First-principles data

Task: estimate the HSEsol result for MgHfO3 (10-11) in R-3, #148 (17.5 Å slab).
Answer: computed min. direct gap 5.451 eV

Task: estimate the r2SCAN result for BaOsCoO6 (11-20) in P312, #149 (10.2 Å slab).
Answer: maximum local spin moment 2.562 Bohr magnetons

Task: estimate the r2SCAN result for TaNbN2 in P-6m2, #187.
Answer: V/N 11 Å3/atom

Q: What does PBEsol give for Ga_Pd in delta-Pd2Al3 (1 in every 12 substituted)?
A: The N(E) within ~0.4 eV of EF is 0.221 states/eV per atom.

Task: estimate the r2SCAN result for Ba7SrPb2Te10 in Amm2, #38.
Answer: effective mass of electrons 0.21 m_e

Q: What does MS-B86bl give for Al_V in Sr3V2O8 in R-3m, #166 (1 in every 8 substituted)?
A: The computed largest Eg near the Fermi energy is 3.134 eV and the computed ε(lowest unoccupied) − ε(highest occupied) is 0.811 eV.
In experiments on undoped Sr3V2O8 (R-3m), the band gap is 3.45 eV (powder, 295 K, UV-visible diffuse reflectance).

Task: estimate the r2SCAN+rVV10 result for Ca3Sc2HfAs6 in C2/m, #12.
Answer: N(E) within ~0.4 eV of EF 0.397 states/eV per atom

Q: What does HSE06 give for Ti6C5F in C2/m, #12?
A: The N(E) within ~0.4 eV of EF is 0.245 states/eV per atom.

Task: estimate the r2SCAN+D3(BJ) result for Bi_Sn (next to 6 Se) in Sn2Ge2S3Se5 in P3m1, #156 (1 in every 6 substituted).
Answer: unit-cell parameter a 3.662 Å, cell length c 24.33 Å, mean dopant–neighbour distance over the 6 closest atoms 2.796 Å and relative variation of the volume per atom 1.067 %

Task: estimate the HSE06 result for Ag2CdGeTe2S2 in C2, #5.
Answer: computed bandgap 1.3 eV

Task: estimate the PET-MAD-S 1.6 (machine-learned potential) result for neutral V_Cu in LaCu4In in F-43m, #216 (24-atom cell, chemical potentials of the pure elements).
Answer: formation energy 0.8 eV

Task: estimate the PBEsol result for Cd_Zn in Mg2ZnSb2 in P3m1, #156 (1 in every 9 substituted).
Answer: N(E) within ~0.4 eV of EF 0.138 states/eV per atom